BaAuZn₂ (R3̄m) / vdW-DF-cx / volume: 24.0 Å³ per atom
InGeGaTe3 (I4mm), +1% biaxial strain in the (100) plane / HSE06 / volume: 28.2 Å³ per atom
MgGeAs2 (Pna21) / HISS / volume: 24.4 Å³ per atom
LuZnPO (R3̄m) / PET-OMat-S (machine-learned potential) / volume: 15.9 Å³ per atom
ZrCr2Mn (F-43m) / HSE06 / volume: 13.2 Å³ per atom
chalcopyrite ZnSiP₂ (I4̄2d), +0.8% uniaxial strain along [100] / PET-OMat-S (machine-learned potential) / volume: 19.4 Å³ per atom
YPb₂SbO₆ (C2/m) / r²SCAN+SOC / volume: 14.3 Å³ per atom [experimental value: YPb2SbO6 (C2/c): volume = 14.33 Å³/atom (300 K, diffraction)]
Mg₃ZnSi₂O₈ (Cm) / MACE-MPA-0 (machine-learned potential) / volume: 9.1 Å³ per atom
NiPSe (P3m1) / rVV10 / volume: 17.3 Å³ per atom
Na₃Ir₃Se₅S (Cm) / HSE06 / volume: 20.0 Å³ per atom
HBr phase III / optB86b-vdW / volume: 21.6 Å³ per atom [experimental value: volume = 23.36 Å³/atom (diffraction)]
CaMgPb (P4/nmm), at 2 GPa / HSE06 / volume: 27.1 Å³ per atom
Ba₆SrCa₂Zn₃ (Cmm2), -1.5% biaxial strain in the (001) plane / r²SCAN+rVV10 / volume: 42.1 Å³ per atom
Ni₅AuSn₆ (R3̄), -2.25% biaxial strain in the (0001) plane / PBEsol / volume: 17.2 Å³ per atom
antiperovskite Ni₃InN / MACE-MPA-0 (machine-learned potential) / volume: 11.7 Å³ per atom
Co₄Ni (Immm), +2.4% biaxial strain in the (100) plane / MEAM (force field) / volume: 11.4 Å³ per atom
Mo2RuIr5Al4 (I4/mmm), -0.8% uniaxial strain along [100] / r2SCAN / volume: 13.7 Å³ per atom
BaCu₂HfSe₄ (I222) / r2SCAN / volume: 27.2 Å³ per atom
Sc₂GeSe (R3̄m) / HSE06 / volume: 20.9 Å³ per atom
Ge₂SiN₄ (Imma), -1.5% biaxial strain in the (001) plane / r2SCAN / volume: 9.2 Å³ per atom
TiSiO₄ (I4̄), +1.5% biaxial strain in the (001) plane / MACE-MPA-0 (machine-learned potential) (remark: doubtful: it relaxed to a cell whose proportions differ from the given one's by over 8%) / volume: 20.6 Å³ per atom
Fe₄Ir (I4/m) / PBEsol / volume: 11.8 Å³ per atom
YPdCdGe₂ (F222) / PET-OMat-S (machine-learned potential) / volume: 19.9 Å³ per atom
Zr₂Tl (I4/mmm) / rSCAN / volume: 23.0 Å³ per atom